cubic ZnNiPtHf [#216], neutral antisite Zn on the Pt sublattice, 32-atom cell
functional: PBEsol
density of states N(E) averaged over approximately E_F ± 0.4 eV: 0.561 states/eV per atom

Sc5Te2 [Cmcm], neutral Te interstitial, 28-atom cell
functional: r²SCAN+SOC
density of states N(E) averaged over approximately E_F ± 0.4 eV: 0.862 states/eV per atom

tetragonal SnZnCa2 [#123], neutral vacant Sn site, 32-atom cell
functional: vdW-DF2
density of states N(E) averaged over approximately E_F ± 0.4 eV: 0.498 states/eV per atom

rhombohedral LaFeO3 [R-3c]
functional: optB86b-vdW
density of states N(E) averaged over approximately E_F ± 0.4 eV: 0.626 states/eV per atom
spin polarisation in the vicinity of the Fermi level: -55.86 %
highest spin moment of any atom: 3.034 Bohr magnetons
measured: LaFeO3 (Pnma): ordered moment 4.4 μB (for Fe, at 110 K, by neutron diffraction, on a polycrystal)

YPt4GaAl2 [R-3m], neutral Y vacancy, 32-atom cell
functional: TM
density of states N(E) averaged over approximately E_F ± 0.4 eV: 0.343 states/eV per atom

Y8GeSe3S3 [R-3m], neutral S interstitial, 30-atom cell
functional: MGGAC
density of states N(E) averaged over approximately E_F ± 0.4 eV: 0.375 states/eV per atom

rhombohedral GaNi2GeO6 [#146], neutral vacant Ni site (site 1 of 2), 40-atom cell
functional: HSE06
density of states N(E) averaged over approximately E_F ± 0.4 eV: 0.048 states/eV per atom
spin polarisation in the vicinity of the Fermi level: 100 %
net spin magnetic moment per cell: 8 Bohr magnetons
highest spin moment of any atom: 1.610 Bohr magnetons

GePTe3 [P21/m]
functional: MS-B86bl
density of states N(E) averaged over approximately E_F ± 0.4 eV: 0.451 states/eV per atom

tetragonal Zn3AgAu12 [#123], neutral vacant Au site (site 3 of 5), 32-atom cell
functional: r²SCAN
density of states N(E) averaged over approximately E_F ± 0.4 eV: 0.278 states/eV per atom

A15 trimolybdenum silicide
functional: LDA
density of states N(E) averaged over approximately E_F ± 0.4 eV: 0.477 states/eV per atom

hexagonal GaFe3Si2 [#191], neutral C interstitial, 36-atom cell
functional: HSE06
density of states N(E) averaged over approximately E_F ± 0.4 eV: 0.257 states/eV per atom
spin polarisation in the vicinity of the Fermi level: -17.07 %
highest spin moment of any atom: 2.468 Bohr magnetons

monoclinic Au8Ni4Ca [#12], Pt substitutional on Au (14-fold site), 1 in 16
functional: r²SCAN
density of states N(E) averaged over approximately E_F ± 0.4 eV: 0.773 states/eV per atom

Fe6CrMo2Mn3 [Immm]
functional: r²SCAN
remark: doubtful
density of states N(E) averaged over approximately E_F ± 0.4 eV: 0.959 states/eV per atom
spin polarisation in the vicinity of the Fermi level: -0.01 %
VRH shear modulus G: 48.30 GPa
aggregate Young's modulus Y (VRH): 127.8 GPa
Γ-point frequency of the computational cell's topmost phonon branch: 292.3 cm^-1
highest spin moment of any atom: 2.994 Bohr magnetons

tetragonal Al2NP [#115], O substitutional on N, 1 in 8
functional: PBEsol
density of states N(E) averaged over approximately E_F ± 0.4 eV: 0.063 states/eV per atom

tetragonal AgAu6 [#123]
functional: r²SCAN+rVV10
density of states N(E) averaged over approximately E_F ± 0.4 eV: 0.232 states/eV per atom

tetragonal ditungsten boride [#140], Hf substitutional on W, 1 in 16
functional: SCAN
density of states N(E) averaged over approximately E_F ± 0.4 eV: 0.469 states/eV per atom

rhombohedral Nb3C2 [#167]
functional: r²SCAN-L
density of states N(E) averaged over approximately E_F ± 0.4 eV: 0.443 states/eV per atom

Ti2Pd2InGa [P-6m2], neutral In vacancy, 36-atom cell
functional: optB86b-vdW
density of states N(E) averaged over approximately E_F ± 0.4 eV: 0.720 states/eV per atom

ZrPd14Bi [P4/mmm], neutral Pd vacancy (site 2 of 5), 32-atom cell
functional: r²SCAN
density of states N(E) averaged over approximately E_F ± 0.4 eV: 0.924 states/eV per atom

trigonal PtSnS3Te [#156], neutral vacant Sn site, 24-atom cell
functional: rev-vdW-DF2
density of states N(E) averaged over approximately E_F ± 0.4 eV: 0.215 states/eV per atom

Be4B [P4/nmm], Zn substituting for Be (11-fold site), 12.5% Zn
functional: PBEsol
density of states N(E) averaged over approximately E_F ± 0.4 eV: 0.103 states/eV per atom

trigonal Pt5Rh2Ru7 [#156]
functional: r²SCAN
density of states N(E) averaged over approximately E_F ± 0.4 eV: 1.159 states/eV per atom

orthorhombic AuPd [#51]
functional: HSE12s
density of states N(E) averaged over approximately E_F ± 0.4 eV: 0.401 states/eV per atom

tetragonal Al3Ru2 [#139], As substitutional on Ru, 1 in 10
functional: HSE06
density of states N(E) averaged over approximately E_F ± 0.4 eV: 0.254 states/eV per atom

NbTa6W2 [Immm]
functional: PBEsol
density of states N(E) averaged over approximately E_F ± 0.4 eV: 1.057 states/eV per atom
formation energy referenced to the I4/mmm phases of NbW8 and NbTa8: -40.77 meV atom⁻¹

orthorhombic Mo3CAs [#63]
functional: LDA
density of states N(E) averaged over approximately E_F ± 0.4 eV: 0.728 states/eV per atom

tetragonal Ir4TiLa2Ge3 [#115], neutral antisite Ti on the Ge sublattice (4-fold site), 30-atom cell
functional: r²SCAN
remark: doubtful: the average over energy may be far from the value at the Fermi level itself, and can even change the other way
density of states N(E) averaged over approximately E_F ± 0.4 eV: 0.628 states/eV per atom

monoclinic Ta3Ti3Ge4 [#5]
functional: BLYP
density of states N(E) averaged over approximately E_F ± 0.4 eV: 0.418 states/eV per atom

SrPd4Ag [F-43m], neutral Ag vacancy, 24-atom cell
functional: optB86b-vdW
density of states N(E) averaged over approximately E_F ± 0.4 eV: 0.624 states/eV per atom

Hf5NbIn2 [C2/m]
functional: PBEsol
remark: doubtful: it relaxed to a cell whose proportions differ from the given one's by over 8%
density of states N(E) averaged over approximately E_F ± 0.4 eV: 0.917 states/eV per atom

trigonal Cr3W5N8 [#156], C substitutional on N (site 1 of 8), 12.5% C
functional: PBEsol
density of states N(E) averaged over approximately E_F ± 0.4 eV: 0.548 states/eV per atom
spin polarisation in the vicinity of the Fermi level: 21.09 %
net spin magnetic moment per cell: 4.907 Bohr magnetons
highest spin moment of any atom: 1.492 Bohr magnetons

HfPd14Al [P4/mmm]
functional: MS-B86bl
density of states N(E) averaged over approximately E_F ± 0.4 eV: 0.993 states/eV per atom